PtTl2I2Cl4 (space group I4/mmm, #139) / r2SCAN+rVV10 / volume 29.2 Å3/atom
SnCs4SeCl4 (space group P2_1/m, #11) / r2SCAN+rVV10 / formation energy -1.88 eV atom⁻¹
LaNaSe2 (space group R-3m, #166) / r2SCAN+rVV10 / theoretical E_g (direct) 2.97 eV
Cu3Si2Te2O13 (space group P-1) / r2SCAN+D4 (remark: the magnetic order is undecided) / magnetic moment per atom 0.05 μB/atom
MoVCl4 (space group P2/c, #13) / r2SCAN+U+rVV10 / maximum atomic magnetic moment μ_max 2.65 μ_B / μ_0M 0.00 T / energy change from FM to the most stable non-FM ordering -46 meV per magnetic atom
MnCo4Ni (space group P-6) / r2SCAN meta-GGA / magnetic moment per atom 1.86 μB/atom
OsTa3 (space group P4/mmm, #123) / r2SCAN meta-GGA / bulk modulus 255 GPa
IrBa3Si3N3 (space group P6_3/m, #176) / DFT-LDA / magnetic moment per atom 0.00 μB/atom
Cs2InCl5 (space group Cmcm) / G₀W₀@r2SCAN / offset of the lowest direct bandgap above the fundamental bandgap in one-shot GW before excitonic corrections 0.04 eV
RuNiSrAs2 (space group P4/nmm, #129) / r2SCAN meta-GGA / volume 19.1 Å3/atom
PuMnBa2O6 (space group Fm-3m, #225) / r2SCAN+U / bulk modulus 115 GPa
Cr2AlSeCl7 (space group Cm, #8) / r2SCAN+rVV10 / magnetic moment per atom 0.00 μB/atom
AlEuCa2O5 (space group P4mm, #99) / r2SCAN meta-GGA / modulus of rigidity (G) 91 GPa / modulus of elasticity in tension 226 GPa
LaWN3 (space group Pnma) / r2SCAN meta-GGA / magnetic moment per atom 0.00 μB/atom
MnLi2O2 (space group P-3m1, #164), compare: mixture / DFT-LDA / V_LDA 8.54 Å3/atom / LDA-calculated formation enthalpy ΔH_f at 0 K -1.716 eV atom⁻¹ / largest magnetic moment on any atom from DFT-LDA 3.94 μ_B; vs experiment: volume 9.38 Å³/atom (diffraction)
γ-TiCu (space group P4/nmm) / DFT (PBE) / density 6.41 g/cm^3 / decomposition energy ΔE_d (compound minus competing phases) -11 meV per atom / cohesive energy per atom 4.55 eV atom⁻¹ / electronic density of states at the Fermi level N(E_F) 0.63 per eV per atom; vs experiment: TiCu (amorphous): density 6.25 g/cm³